Calculated properties

(100) GaAl2N3 surface [Cmc21], slab thickness = 14.1 Å
functional: PBEsol
calculated bandgap energy: 2.78 eV
observed: GaAl2N3 (alloy, P63mc): band gap = 4.87 eV (film, optical transmittance and reflectance)

SnWTe4 [P-6m2], Bi substituting for Sn, 1 in every 4 substituted
functional: MACE-MPA-0 (machine-learned potential)
remark: doubtful: it includes the strain energy of another functional's geometry
substitution energy E_sub: 0.06 eV